compound; symmetry; system; theory; remark; result; expt.
VSeSN3Cl2; P-1; -; r²SCAN+rVV10; -; E_f -0.4 eV/atom; -
CS2; P42/mnm; at 6 GPa; HLE16; -; electron effective mass m* 1.42 m0; -
Bi5SiS4; I4/m; -; PBEsol; -; DOS near E_F (about ±0.2 eV) 0.583 states/eV per atom; -
Hg2PbSiP4; I-4; -; SG4; -; min. optical phonon freq. at Γ (imag. as negative) 33.16 cm⁻¹; -
Cs2PbTe2; Ibam; +1.2% biaxial strain in the (001) plane; PET-MAD-S 1.6 (machine-learned potential); -; atomic volume 52 Å³ per atom; -
Pb3SnTe4; Cmmm; -; PBEsol; -; θ_D from elastic constants 195.1 K; -
InGa3PBi3; Pmm2; -; r2SCAN; -; DOS near E_F (about ±0.2 eV) 0.094 states/eV per atom; -
Zr4N2O5; I4cm; -; r²SCAN+D3(BJ)-ATM; -; E_f -3.2 eV/atom; -
zinc sulphide; P3m1; -; r2SCAN; -; min. optical phonon freq. at Γ (imag. as negative) 12.10 cm⁻¹; -
Mn3FeB3C; Pm; +0.8% biaxial strain in the (001) plane; PBEsol; -; net spin moment 0.8 μ_B/atom; -
cerium sesquioxide; P-3m1; -; HSE06; doubtful: the run may have ended in a false, metastable or unconverged electronic or spin state; maximum spin magnetic moment on a single atom 0.964 μB; -
ScPt2Cd; P4/mmm; -; PBEsol; -; "C13 114.7 GPa; C33 263.0 GPa; C44 68.68 GPa; isotropic Poisson ratio (VRH) 0.362"; -
VWSi2C4; P3m1; in the NbWSi2C4 lattice; SCAN; -; DOS near E_F (about ±0.2 eV) 0.312 states/eV per atom; -
Bi2GeN2O2; P-3m1; -; r2SCAN; -; calculated minimum vertical band gap 1.414 eV; -
In3GaAs3P; P4/mmm; +1.2% (001) biaxial strain; LDA; -; DOS near E_F (about ±0.2 eV) 0.574 states/eV per atom; -
LiNbO3-type TiMnO3; -; -0.8% (0001) biaxial strain; MACE-MPA-0 (machine-learned potential); -; atomic volume 11 Å³ per atom; unstrained TiMnO3 (R-3): volume 10.89 Å³/atom (diffraction)
HfFe4Pd; F-43m; -; PBEsol; -; E_f -0.2 eV/atom; -
RhCo; R-3m; -; vdW-DF-cx; -; net spin moment 1.0 μ_B/atom; -
Zr2PtNiSi4; Pm; +1.5% (100) biaxial strain; r2SCAN; -; "distance from Ni to its farthest first-shell neighbor 2.520 angstrom; strain along the (100) plane normal -1.355 %"; -
Cd2SeO; P-4m2; -; PBEsol; -; "C44 13.90 GPa; isotropic Poisson ratio (VRH) 0.408; isotropic aggregate V_P 3.729 km/s; polycrystalline shear wave velocity 1.471 km/s; θ_D from elastic constants 180.1 K"; -
MnVSe3; P21/m; -; LDA; -; net spin moment 0.0 μ_B/atom; -
Tl2MnF4; I4/mmm; -; rSCAN; -; net spin moment 0.7 μ_B/atom; -
Sn3SSe5; Cm; -; HSE06; -; calculated electronic band gap 1.4 eV; Sn3SSe5 (alloy, P-3m1): optical gap 1.41 eV (300 K, piezoreflectance)
MgZnSe2; P3m1; -; vdW-DF-C09; -; calculated minimum vertical band gap 1.794 eV; -